Compound	Symmetry	System	observed	Theory	Remark	Result
Al₇CuCa₂	P4mm	-	-	PET-OMAD-S (machine-learned potential)	-	elastic constant C44 35.92 GPa; νH 0.264; polycrystalline P-wave velocity 6.136 km/s; polycrystalline transverse sound velocity 3.475 km/s; θD from elastic constants 427.0 K
MgSnP2	I-42d	-	-	r2SCAN	-	ρ 3.411 g/cc; mean distance to the closest neighbouring atom 2.525 Å; a 5.893 Å; c 11.49 Å; avg. distance from Sn to its 4 NNs 2.519 Å
PtPdNb	Imm2	in the unit cell of NbCoPd	-	WC	-	density of states within about 0.2 eV of the Fermi energy 0.589 states/eV per atom; average vF 4.248 10⁵ m/s
RhMgCsCl₆	P312	-	-	r²SCAN+D3(BJ)	-	softest optical mode frequency at q = 0 (negative if unstable) 45.89 1/cm; average ε∞ 2.945; zero-frequency electronic refractive index (directional average) 1.716; refractive index difference ne − no -0.144
Ba₃S₂Te	P3̄m1	-	-	PET-OMAD-S+D3(BJ) (machine-learned potential)	-	elastic constant C44 37.42 GPa; νH 0.268; polycrystalline P-wave velocity 3.880 km/s; polycrystalline transverse sound velocity 2.184 km/s; θD from elastic constants 224.3 K
GaZn₃Sc₄	R3̄m	-	-	PBEsol	-	elastic constant C33 188.3 GPa; elastic constant C44 43.40 GPa; νH 0.253; polycrystalline P-wave velocity 5.440 km/s; polycrystalline transverse sound velocity 3.127 km/s; θD from elastic constants 394.5 K
Ga₂Ni₄ScY	P6̄m2	-	-	AM05	-	formation energy from the elements -0.57 eV atom⁻¹
ZrSrP₂O₈	P3̄	-	-	PBEsol	-	volume per atom 14.0 A^3/atom
AgCd2BO4	I-42m	-	-	PET-OMat-S (machine-learned potential)	-	softest optical mode frequency at q = 0 (negative if unstable) 59.12 1/cm
CaLaAgCu	F-43m	-	-	WC	-	density of states within about 0.2 eV of the Fermi energy 0.765 states/eV per atom; average vF 4.194 10⁵ m/s
AlPd	P2₁3	+2% (001) biaxial strain	-	HSE06	without LO-TO splitting	highest optical phonon frequency at Γ 330 1/cm
ScAg2In	Fm-3m	-	-	SCAN	-	density of states within about 0.2 eV of the Fermi energy 0.359 states/eV per atom; average vF 6.629 10⁵ m/s
PoGa₂S₄	I4/m	+1.2% (001) biaxial strain	-	HSE06	-	computed Eg^dir 2.837 eV
AlMoNb₄	P4/mmm	-	-	PET-MAD-S 1.6 (machine-learned potential)	-	elastic constant C44 43.00 GPa; νH 0.364; polycrystalline P-wave velocity 5.118 km/s; polycrystalline transverse sound velocity 2.364 km/s; θD from elastic constants 306.2 K
ordered Mg₂Sn₀.₅Si₀.₅O₄	I4̄	-	-	MACE-MPA-0 (machine-learned potential)	-	elastic constant C44 50.03 GPa; νH 0.344
GaPdCoTi	I4̄m2	under an applied pressure of 4 GPa	-	PBEsol	-	volume per atom 13.0 A^3/atom
BaCN₂	C2/m	-	-	r2SCAN	-	volume per atom 20.4 A^3/atom
Al₃As₂Sb	P3m1	-	-	RS-DDH	-	computed Eg^dir 1.278 eV
InLuSe₂	Amm2	-	-	PBEsol	without LO-TO splitting	highest optical phonon frequency at Γ 211 1/cm
TlHBr	Immm	-	-	LDA	-	average electron effective mass 0.41 m_e
TiGeO₄	Cmmm	uniaxial strain ε = -0.75% along [001]	-	rigid-ion Morse (force field)	-	strain energy per atom 0.742 meV/atom; σ_uniaxial (tensile > 0) -3.206 GPa
Li₄NCl	R3̄m	+1% (0001) biaxial strain	-	PBEsol	-	out-of-plane strain normal to (0001) -0.419 %
kesterite CuLi₂PS₄	-	-	-	HSE06	-	computed band-gap energy 3.38 eV
SnZrS₂Te₂	P3m1	+1.5% strain along [112̄0], no Poisson relaxation	-	LDA	-	density of states within about 0.2 eV of the Fermi energy 0.229 states/eV per atom; strain energy per atom 1.693 meV/atom; σ_uniaxial (tensile > 0) 1.270 GPa
Cu2TeI6	R-3	-	-	r²SCAN+D3(BJ)	-	volume per atom 35.3 A^3/atom
ordered Ti₀.₅Zr₀.₅MoSi	I4mm	-	-	r2SCAN	-	formation energy from the elements -0.58 eV atom⁻¹
Zr₃Mg	P6̄m2	-	-	PET-OMat-S (machine-learned potential)	-	volume per atom 23.3 A^3/atom
Pb2SnS3	Immm	+1% biaxial strain in the (010) plane	-	HSE12s	-	volume per atom 26.3 A^3/atom
SrCO₃	R3m	uniaxial strain ε = -0.75% along [0001]	unstrained SrCO3 (Pnma): highest zone-centre phonon 1546 cm⁻¹ (298 K, Raman spectroscopy)	r2SCAN	without LO-TO splitting	highest optical phonon frequency at Γ 1436 1/cm
MoN	P6₃/mmc	uniaxial strain ε = -0.75% along [0001]	unstrained MoN (hexagonal, ordered, P63mc): band gap 0 eV (a metal, no gap)	HSE06	-	computed band-gap energy 0.00 eV
CuSrGe₃	I4mm	in the unit cell of SrPtGe₃	-	SevenNet-0 (machine-learned potential)	-	softest optical mode frequency at q = 0 (negative if unstable) 57.47 1/cm
Ca2SrO3	P-3m1	-	-	PBEsol	-	softest optical mode frequency at q = 0 (negative if unstable) 118.5 1/cm; average ε∞ 3.886; direction-averaged CLTE at 300 K 12.43 ×10⁻⁶ K⁻¹; linear thermal expansion coefficient perpendicular to the c axis at 300 K 12.53 ×10⁻⁶ K⁻¹; linear expansion coefficient α∥c at 300 K 12.22 ×10⁻⁶ K⁻¹; macroscopic Grüneisen parameter at 300 K 1.627